DFT results

cubic tin carbide Sn₂C in Fm3̄m was studied in HSE06, where its cell volume per atom equals 21 Å^3/atom. Within SCAN, rhombohedral magnesium zirconium lead oxide Mg₂ZrPbO₆ in R3 ((0001) in-plane biaxial strain of +3%, no out-of-plane cell relaxation) (remark: doubtful) is found to have a hole effective mass m_h* harmonically averaged over directions of 2.422 m_0. tetragonal intermetallic Sc₄Au₃Zn in P4/mmm was studied in BEEF-vdW (remark: without LO-TO splitting), where its highest phonon wavenumber at q = 0 (without LO–TO splitting) equals 227 cm^-1. Within r2SCAN+rVV10, BaSnF6 in Fm-3m is found to have a theoretical lowest direct bandgap of 6.704 eV. In the lab, unstrained S (Pnnm) shows a volume of 26.05 Å³/atom (diffraction). cyclododecasulfur (S) (biaxial ε_∥ = -1.5%, (001) plane) was studied in rev-vdW-DF2, where its cell volume per atom equals 25 Å^3/atom. Within PBE0, TiPt2S5Se in Cm is found to have a theoretical lowest direct bandgap of 2.048 eV. Within SCAN+rVV10, monoclinic SbAlPAs in Cm is found to have a formation energy of -0.1 eV atom⁻¹. Within HSE06, BeAg2GeS4 in I-42m (remark: doubtful: it includes the strain energy of another functional's geometry) is found to have a formation energy of -0.5 eV atom⁻¹. Within r²SCAN, Hf2FePtSb2 in I-42d (+1.2% biaxial strain in the (001) plane) (remark: doubtful) is found to have a hole effective mass m_h* harmonically averaged over directions of 0.406 m_0. Within r²SCAN, monoclinic magnesium tin oxide Mg₂SnO₄ in C2/m is found to have a formation energy of -2.5 eV atom⁻¹. When UCuAs2 (P4/nmm) is measured, the saturation moment per atom is 0.3175 μB (single crystal, magnetisation). Within r²SCAN, tetragonal uranium copper arsenide UCuAs₂ in P4/nmm is found to have a total magnetic moment per atom of 0.6 μB per atom. Within PET-OMat-S+D3(BJ) (machine-learned potential), Sb2TeSeS in C2/m is found to have a polycrystalline shear modulus in the Voigt-Reuss-Hill approximation of 15.99 GPa, a Young's modulus (Voigt–Reuss–Hill average) of 40.87 GPa, a ν_VRH of 0.278, a polycrystalline longitudinal sound velocity of 2.984 km/s, a transverse sound velocity v_t of the polycrystalline aggregate of 1.655 km/s and a Debye temperature from elastic wave velocities of 182.0 K. Within PET-OMat-S (machine-learned potential), TaNb2Mo3 in I4/mmm (I4/mmm order with 56% unlike pairs) is found to have a formation energy of -0.1 eV atom⁻¹. Within PBEsol, monoclinic tantalum oxide Ta₂O₅ in C2/m (uniaxial ε_[001] = +2.4%, ε_⊥ = 0) is found to have a m_e* of 0.72 m_0. Within HSE12s, trigonal intermetallic BaYCu₂Sn₂ in P3̄m1 is found to have a density of states within about 0.2 eV of the Fermi energy of 0.372 states/eV per atom. In the lab, unstrained MnCo2Ge (Heusler, Fm-3m) shows a = 5.749 Å. L21 MnCo₂Ge (biaxial ε_∥ = +2%, (111) plane) was studied in PBEsol, where its lattice constant a equals 5.708 angstrom, its mass per unit volume equals 8.772 g cm⁻³, its ⟨d_NN⟩ equals 2.418 angstrom, its shortest Co–neighbor distance in the first coordination shell equals 2.415 angstrom, its distance from cobalt to the furthest atom in its first coordination sphere equals 2.490 angstrom and its out-of-plane strain ε_⊥ for the (111) orientation equals -1.124 %. Within PET-OMat-S (machine-learned potential), inverse perovskite La₃InN (biaxial ε_∥ = +4.5%, (001) plane) is found to have an energy relative to the unstrained structure of 41.61 meV/atom and an average in-plane normal stress (+ tensile, − compressive) of 5.128 GPa. Within r²SCAN, tetragonal potassium sodium chromium fluoride K₃NaCr₂F₁₂ in P4̄m2 is found to have a theoretical gap between occupied and unoccupied bands at the sampled k-points (may overestimate the band gap, reported as 0 below 0.1 eV) of 0.58 eV. trigonal intermetallic Ni₂AuIn₂ in P3m1 was studied in r2SCAN+rVV10, where its cell volume per atom equals 17 Å^3/atom. Within LDA, Y2TeS in R3m is found to have a formation energy of -1.9 eV atom⁻¹. tetragonal intermetallic Ti₂NiCd₅ in I4/mmm was studied in LDA, where its density of states within about 0.2 eV of the Fermi energy equals 0.802 states/eV per atom. tetragonal iron silver oxide FeAgO₄ in I4̄ (biaxial ε_∥ = -0.8%, (100) plane) was studied in r²SCAN, where its lattice constant c equals 4.503 angstrom, its mass per unit volume equals 4.567 g cm⁻³, its ⟨d_NN⟩ equals 1.716 angstrom, its shortest Fe–neighbor distance in the first coordination shell equals 1.640 angstrom and its distance from iron to the furthest atom in its first coordination sphere equals 1.640 angstrom. Within HSE06, orthorhombic intermetallic TiNb₂Mo₉ in Immm is found to have a theoretical bandgap energy of 0.0 eV. cubic rubidium tantalum oxide RbTaO₃ in Pm3̄m was studied in rev-vdW-DF2, where its theoretical lowest direct bandgap equals 2.605 eV.